DFT results

formula & symmetry & system & functional & remark & volume [Å³/atom] & measured \\
\hline
cubic Ti8CN & Fm-3m & - & HISS & - & 14.5 & - \\
monoclinic Sc3AsS2Se4 & Cm & +1.5% uniaxial deformation along [010] & HSE06+D3(BJ) & - & 21.7 & - \\
Ti2CoIr3 & R-3m & - & MS-PBEl & - & 14.6 & - \\
Cd2Pt3Si & R-3m & - & DFT-HSE06 & - & 16.6 & - \\
orthorhombic CaInI3 & Cmcm & - & DFT (LDA) & - & 36.3 & - \\
Sr2TiZrO6 & C2/m & - & MACE-MPA-0 (machine-learned potential) & - & 13.3 & - \\
tetragonal RuCd2 & P4/mmm & - & MACE-MPA-0 (machine-learned potential) & - & 22.3 & - \\
monoclinic GeSi3 & C2/m & - & DFT-r2SCAN & - & 20.7 & - \\
Zr2Ir3Ga2 & R-3m & - & DFT-PBEsol & - & 17.2 & - \\
monoclinic Ti2CuAl3 & Pm & - & EAM (force field) & doubtful: it relaxed to a cell whose proportions differ from the given one's by over 8% & 16.7 & - \\
PtSeTe & P-3m1 & -0.75% uniaxial strain along [1-100] & r²SCAN+D3(BJ) & - & 22.5 & - \\
tetragonal HfGeS & P4/nmm & - & DFT-PBEsol & - & 16.9 & volume = 17.25 Å³/atom (diffraction) \\
BaSrAg2P2 & P-3m1 & - & DFT-HSE06 & - & 24.8 & - \\
monoclinic Li2Tl2STe3 & C2 & biaxially strained by +1% in the (001) plane & DFT-HSE06 & - & 31.4 & - \\
α-BeO & - & +2.4% uniaxial deformation along [1-100] & SevenNet-0 (machine-learned potential) & - & 7.1 & unstrained BeO (P63mc): volume = 6.90 Å³/atom (diffraction) \\
cubic K2HfTaO6 & Fm-3m & - & DFT-r2SCAN & - & 13.5 & - \\